TiHg (P4/nmm) by PBE -> net spin moment 0.0 μ_B/atom
NaZnSb (P4/nmm) by r²SCAN+rVV10 -> net spin moment 0.0 μ_B/atom
CsGeF3 (R3m) by r2SCAN -> density 4.09 g/cm3, cohesive energy per atom 4.06 eV/atom
Pb3SnSiS7 (P6_3), temperature: 300 by r2SCAN -> c-axis phonon thermal conductivity κph at T = 300 K (Boltzmann transport equation, r²SCAN meta-GGA) 0.74 W/mK
CsCl-type Mg0.5Hg0.5 by PBEsol -> minimum eigenvalue of the electron-phonon resistivity tensor ρe-ph at 300 K 6.19 uOhm cm, maximum-to-minimum directional resistivity ratio 1.00, phonon-limited electrical resistivity at 77 K from the Ziman formula 1.39 uOhm cm, phonon-limited TCR at 300 K 0.34 % per K, Drude transport lifetime τtr at T = 300 K 8.2 fs, ħω_p (PBEsol) 9.81 eV
Sc2TcIn (P4/mmm) by PBEsol, harmonic -> lowest zone-centre optic phonon wavenumber calculated with PBEsol (negative when imaginary) 114 cm-1, PBEsol wavenumber of the highest mode at q = 0 with no LO-TO correction 284 cm-1, minimum phonon wavenumber over wave vectors that double the unit cell (DFT-PBEsol, negative when imaginary) 47 cm-1, most negative phonon frequency (PBEsol, 0 if no imaginary modes) 0 cm-1, highest phonon frequency calculated with PBEsol 285 cm-1, mean vibrational frequency calculated with the PBEsol functional 161 cm-1
Na2MgNiAs2 (P4/nmm) by r2SCAN -> ΔHf -0.6 eV/atom
SrNb2O6 (R3) by r2SCAN -> mean atomic volume 14 A^3/atom; vs observed: SrNb2O6 (P21/c): volume 13.18 Å³/atom (diffraction)